BN (P-6m2)
functional: MS2
remark: doubtful
hole effective mass (harmonic mean over directions): 0.941 mₑ

MgZn2O3 (P3m1), neutral Zn vacancy (site 4 of 4), 36-atom cell
functional: DFT (r2SCAN)
remark: doubtful: the moment doesn't fit the electron count, so bands are partly filled on this k-mesh
net spin magnetisation per cell: 1.841 Bohr magnetons
max. atomic spin moment ms: 0.347 Bohr magnetons

Na2PdC2 (P-3m1)
functional: HSE06@PBE
calculated lowest direct band-gap energy E_dir: 1.830 eV
experiment: smallest direct gap = 2.09 eV (powder, diffuse reflectance)

δ-WN (P-6m2), Mn-on-W substitution, 1 of 18 replaced
functional: DFT-PBE
average DOS within approximately ±0.4 eV of the Fermi level: 0.484 states/eV per atom
spin polarization near the Fermi level: -4.36 %
net spin magnetisation per cell: 3.375 Bohr magnetons
max. atomic spin moment ms: 3.217 Bohr magnetons

(001)-oriented CrB-type VB surface, film 8.9 angstroms in thickness
functional: PW91
calculated band-gap energy: 0.0 eV
experiment: bulk VB (Cmcm): band gap = 0 eV (metallic, no gap)

rhombohedral MoS2, sheet, layer count 3
functional: r2SCAN+D3(BJ)
average nearest-neighbor distance: 2.401 Å
thickness excluding van der Waals radii: 15.44 Å
average spacing between adjacent layers: 6.164 Å

BeZnO2 (I-42d), (110) surface, 4.5 Å film
functional: DFT (LDA)
remark: doubtful: it includes the strain energy of another functional's geometry
surface formation energy: 1.8 J m-2

YAuSn, (10-10) film, roughly 8 angstroms thick
functional: DFT (r2SCAN)
average DOS within approximately ±0.2 eV of the Fermi level: 0.437 states/eV per atom

ordered InSe0.75S0.25 (P3m1), Ge-on-In substitution (site 1 of 4), 1 of 16 replaced
functional: MACE-MPA-0 (machine-learned potential)
remark: doubtful: it includes the strain energy of another functional's geometry
ΔE_sub: 0.9 eV

Ga2Al3P2As3 (Imm2)
functional: PBE+D3
electron effective mass m*: 0.23 mₑ

WGeSi (P4/nmm), Ni-on-Si substitution, 1 of 8 replaced
functional: AM05
average DOS within approximately ±0.4 eV of the Fermi level: 0.353 states/eV per atom

In3Al3AsP2Bi3 (Cm)
functional: r2SCAN+rVV10
modulus of rigidity (Hill average): 26.86 GPa
E_Hill: 69.25 GPa
highest zone-center phonon frequency of the computed cell: 408.1 cm^-1
mixing energy relative to InAlAsBi and InAlPBi in the R3m structure: -0.277 meV/atom
νH: 0.289
longitudinal wave velocity of the polycrystalline aggregate: 3.985 km/s

MoSiC2 (R3m)
functional: MACE-MPA-0 (machine-learned potential)
remark: without LO-TO splitting
ω_max(Γ): 660 cm^-1

(11-20)-oriented Mg3SSeTe surface (P3m1), film 8.6 angstroms in thickness
functional: PBE0@PBE
calculated lowest direct band-gap energy E_dir: 3.771 eV

TaW, (010) film, about 9 Å thick ({110} on the underlying cubic axes), with Mo for the outermost Ta
functional: DFT-PBEsol
average DOS within approximately ±0.2 eV of the Fermi level: 0.703 states/eV per atom

TaGeSi (P3212), (0001) surface, 8.9 Å film
functional: DFT-PBEsol
average nearest-neighbor distance: 2.591 Å
distance between the top and bottom atomic planes of the slab: 7.042 Å
closest atom–atom distance: 2.521 Å

PbSnTe2 (Cmmm), under -1% of biaxial strain in the (110) plane ({100} on the underlying cubic axes)
functional: DFT-PBEsol
lattice parameter a: 6.307 Å
b lattice parameter: 6.374 Å
c lattice constant: 6.310 Å

FePI (Pmn21), neutral Fe vacancy, 24 atoms per supercell
functional: optB88-vdW
remark: doubtful: the moment doesn't fit the electron count, so bands are partly filled on this k-mesh
net spin magnetisation per cell: 1.727 Bohr magnetons
max. atomic spin moment ms: 0.304 Bohr magnetons

ScAlN2 (R3m), Si substituting for N (next to 3 Al and 1 Sc), 1 in 14
functional: DFT-PBE
net spin magnetisation per cell: 1 Bohr magnetons
max. atomic spin moment ms: 0.203 Bohr magnetons

RuO2 (I41/amd), Sb substituting for Ru, 25% Sb
functional: DFT-PBEsol
lattice parameter a: 3.882 Å
c lattice constant: 9.785 Å
average distance from the dopant site to its 6 nearest neighbors: 2.051 Å
volume change per atom: 3.803 %

(11-20)-oriented ZrMoN2 surface (P-6m2), film 8.9 angstroms in thickness
functional: DFT-PBEsol
average nearest-neighbor distance: 2.099 Å
distance between the top and bottom atomic planes of the slab: 7.583 Å
closest atom–atom distance: 2.020 Å

Co2Pd (I4/mmm)
functional: MEAM (force field)
atomic volume: 12 Å³ per atom

In3GaAl2As2Sb4 (C2)
functional: DFT (r2SCAN)
mean nearest-neighbour (NN) distance of indium for a coordination number of 6: 3.023 Å
mean nearest-neighbour (NN) distance of gallium for a coordination number of 6: 2.911 Å

(110)-oriented zinc-blende SiC surface, 4.6 Å film with H-terminated surfaces
functional: DFT-PBEsol
electron affinity χ: 2.7 eV